β-ErH2 (Fm-3m), +2% biaxial strain in the (110) plane by SevenNet-0 (machine-learned potential) => cell volume per atom 11.5 Å^3/atom [expt.: unstrained ErH2 (Fm-3m): volume 11.20 Å³/atom (diffraction)]
Cs2TeCl4I2 (I4/mmm), at 3 GPa by TM => cell volume per atom 31.1 Å^3/atom
BaRuZnGe$_{2}$ (I$\bar{4}$m2) by PBEsol => cell volume per atom 20.9 Å^3/atom
monoclinic RbK₂InCl₄ (P2/m, No. 10) by PET-OMat-S (machine-learned potential) => cell volume per atom 34.1 Å^3/atom
NbNiCuAl (F$\bar{4}$3m) by r2SCAN => cell volume per atom 13.5 Å^3/atom
Sn$_{2}$AsI (R$\bar{3}$m) by PBEsol => cell volume per atom 29.6 Å^3/atom
Ga4Al3P3Sb4 (R3m) by HSE06 => cell volume per atom 25.2 Å^3/atom
Mg$_{3}$Al (Fm$\bar{3}$m) by r2SCAN => cell volume per atom 20.5 Å^3/atom
La$_{3}$FeBi (R3m) by MS-B86bl => cell volume per atom 29.1 Å^3/atom
B$_{5}$N$_{4}$P (I$\bar{4}$) by PBEsol => cell volume per atom 6.9 Å^3/atom
Ga$_{2}$S$_{2}$Se (Cc) by LDA => cell volume per atom 21.8 Å^3/atom
Co4Ga3Ge (P4/mmm), -0.5% uniaxial strain along [110] by HSE12s => cell volume per atom 14.8 Å^3/atom